Simulation summary

crystal	symmetry	case	theory	work function [eV]	experiment
Ba$_3$Sr	No. 187	(11-20) surface plane, 6.4 Å thin film	rev-vdW-DF2	2.48	-
FeSi2	Fm-3m	(110) surface, 3.8 Å film	WC	4.74	FeSi2 (Cmce): work function 4.7 eV (film, ultraviolet photoelectron spectroscopy)
Hf4CN3	P4/mmm	(110) surface, 11.3 Å film	r2SCAN meta-GGA	2.28	-
Hf3NbCN2	I4mm	(100) surface, 11.2 Å film	DFT (PBEsol)	3.14	-
Ca$_2$PdAu	-	(110) slab, t ≈ 10 Å, outermost Ca atoms replaced with Mg	MS-B86bl	3.59	-
MgTiAu$_4$	-	(010) slab, approximately 9 Å in thickness, {001}-oriented with respect to the parent tetragonal axes	vdW-DF-cx	5.12	-
LiRuO$_3$	No. 62	(001) surface plane, 10.0 Å thin film	r²SCAN+D3(BJ)-ATM	5.81	-
SrRhCoAs$_2$	No. 119	(100) surface plane, 7.8 Å thin film	HSE06 hybrid DFT	4.10	-
marcasite-type nickel diselenide	No. 58	(001) surface plane, 9.1 Å thin film	HSE06 hybrid DFT	4.83	-
ScNiP	Pnma	(001) surface, 10.5 Å film	DFT (PBEsol)	3.04	-
TiWO3	C2/m	(001) surface, 13.3 Å film	r2SCAN meta-GGA	2.93	-
MgSc$_5$Ir$_4$	No. 123	(101) surface plane, 12.3 Å thin film	r²SCAN+SOC	3.72	-
SrPt$_2$GaAl	No. 119	(100) surface plane, 6.3 Å thin film	DFT (PBEsol)	3.73	-
MoCr4	I4/m	(100) surface, 9.7 Å film	BEEF-vdW	4.50	-
Au$_2$Ag$_3$	No. 71	(001) surface plane, 14.3 Å thin film	DFT-LDA	4.62	-
manganese disulfide	No. 166	2D form, 1-layer	rMS-RPBEl	5.45	-